DFT results

Calculations on Sr₃W₂O₉ [No. 166] with PBEsol yield a cell volume per atom of 12.6 A^3/atom.

With PBEsol, we obtain for wurtzite CdSe (-1% (101̄0) biaxial strain) a cell volume per atom of 28.0 A^3/atom. Experimentally, unstrained CdSe (P63mc) has a volume of 28.05 Å³/atom (diffraction).

With LAK, we obtain for VMnGa [No. 107] (+1.5% axial strain in the [001] direction) a cell volume per atom of 13.2 A^3/atom.

Calculations on As₃BN₄ [No. 215] with LAK yield a cell volume per atom of 12.3 A^3/atom.

With HSE06, we obtain for AgHgAlTe₃ [No. 8] a cell volume per atom of 32.3 A^3/atom.

With MACE-MPA-0 (machine-learned potential), we obtain for YZrZn6 [P-6m2] a cell volume per atom of 17.5 A^3/atom.

With r²SCAN+SOC, we obtain for Ga3PAsBi [Imm2] a cell volume per atom of 24.7 A^3/atom.

Calculations on CuAl₂ [No. 63] with LDA yield a cell volume per atom of 13.9 A^3/atom. As measured, CuAl2 (I4/mcm) has a volume of 14.96 Å³/atom (diffraction).

Calculations on BaCuSn3 [I4mm] (-0.5% biaxial strain in the (100) plane) with BEEF-vdW yield a cell volume per atom of 28.2 A^3/atom.

Calculations on WMo₅C₆ [No. 187] with PBEsol yield a cell volume per atom of 10.2 A^3/atom.

Calculations on HgAt₂ [No. 137] with LDA yield a cell volume per atom of 41.3 A^3/atom.

With r²SCAN, we obtain for hexagonal TiB₂ a cell volume per atom of 8.5 A^3/atom. As measured, TiB2 (P6/mmm) has a volume of 8.59 Å³/atom (diffraction).